Simulation summary

With HSE06, we obtain for InGa4P2As3 (space group Imm2) (on the lattice of InGa4P2Sb3) a calculated minimum direct band gap of 0.349 eV.
With MS0, we obtain for cubic perovskite SrNbO3 (space group Pm-3m) (at 5 GPa) an electronic density of states near the Fermi level (within about 0.2 eV) of 0.230 states/eV per atom.
With r²SCAN, we obtain for the lanthanum nickel cadmium germanide La₂NiCd₄Ge₂ (space group I4/mmm) a formation energy of -0.4 eV atom⁻¹.
With SevenNet-0 (machine-learned potential), we obtain for intermetallic ZrTa₂Al₄ (space group I4/mmm) a volume of 18 Å³/atom.
With PET-OMAD-S (machine-learned potential), we obtain for CdHg₂S₂Se (space group R3m) a volume of 26 Å³/atom.
With r2SCAN+rVV10, we obtain for Cl₂HK (space group R3̄m) a structural energy difference relative to the P21/m form of 14.23 meV/atom.
Calculations on Ge₂SeTe (space group Pmn2₁) (+2.4% biaxial strain in the (010) plane, other dimensions held) with LDA yield a calculated E_g of 0.6 eV.
With LDA, we obtain for Se₂Si (space group P3̄m1) (+2.25% biaxial strain in the (0001) plane) a volume of 21 Å³/atom. In experiments on unstrained Se2Si (Ibam), the volume is 28.28 Å³/atom (diffraction).
With r²SCAN, we obtain for intermetallic Sc₂Hf₂Pd₉Pt₃ (space group Cm) a density of 13.08 g/cm³, a ⟨d_NN⟩ of 2.796 Å, a lattice parameter a of 7.955 Å, a b-axis length of 7.956 Å, a c lattice constant of 8.916 Å and a ∠(a, c) of the conventional cell of 116.4 °.
With PBEsol, we obtain for intermetallic Y₄FeRuCo₂ (space group Pm) a volume of 20 Å³/atom.
Calculations on the yttrium niobium selenide Y₆NbSe₁₂ (space group R3̄) with HSE06 yield a calculated E_g of 0.0 eV.
Calculations on intermetallic Pt₂Cu₂Zn (space group R3̄m) with PET-OMat-S (machine-learned potential) yield an incompressibility of 167 GPa.
With r²SCAN, we obtain for ScCo2C (space group P6222) (at 2.5 GPa) an electronic density of states near the Fermi level (within about 0.4 eV) of 0.809 states/eV per atom.
With PBEsol, we obtain for intermetallic MnTl₁₂ (space group Im3̄) a volume of 27 Å³/atom.
With PET-MAD-S 1.6 (machine-learned potential), we obtain for intermetallic TaPd₂Au (space group R3̄m) a c44 of 37.65 GPa, a polycrystalline Poisson's ratio ν (Hill average) of 0.397, a longitudinal acoustic velocity (polycrystalline average) of 3.527 km/s, a transverse wave speed c_T in a polycrystalline solid of 1.457 km/s and a Θ_D (elastic) of 193.1 K.
Calculations on the zirconium titanium selenide ZrTiSe₄ (space group P2/m) (-3% uniaxial strain along [010], other dimensions held) with LDA yield an electronic density of states near the Fermi level (within about 0.2 eV) of 0.264 states/eV per atom, a strain energy per atom of 7.288 meV/atom and an applied uniaxial stress (σ > 0 for tension) of -3.697 GPa.
With r²SCAN, we obtain for Re₃S₄Te₄V (space group R3m) a volume of 22 Å³/atom.
With LDA, we obtain for the potassium lead tin oxide K₂PbSnO₄ (space group P6̄m2) (remark: doubtful: it includes the strain energy of another functional's geometry) a formation energy of -1.4 eV atom⁻¹.
With AM05, we obtain for intermetallic TaRh₃ (space group I4/mmm) an electronic density of states near the Fermi level (within about 0.2 eV) of 0.728 states/eV per atom.
Calculations on the copper cobalt chromium oxide Cu₂CoCrO₄ (space group P3̄m1) (spins 120° spiral) with PBEsol yield a highest spin magnetic moment among all atomic sites of 2.774 μB and a total energy with respect to the solution started from parallel spins of -0.514 meV per Cr atom.
Calculations on intermetallic InZrSc₅Sn (space group Amm2) with N12 yield an electronic density of states near the Fermi level (within about 0.2 eV) of 1.717 states/eV per atom.
Calculations on intermetallic Ag₂CuAl₅ (space group Cmmm) (-1.5% biaxial strain in the (010) plane) with LDA yield an electronic density of states near the Fermi level (within about 0.2 eV) of 0.332 states/eV per atom.
With r²SCAN, we obtain for intermetallic TiMnIrNi (space group P4₂/mmc) (on the lattice of TiMnIrRu) a calculated E_g of 0.0 eV.
Calculations on Li5Ge (space group R32) with optB88-vdW yield a volume of 16 Å³/atom.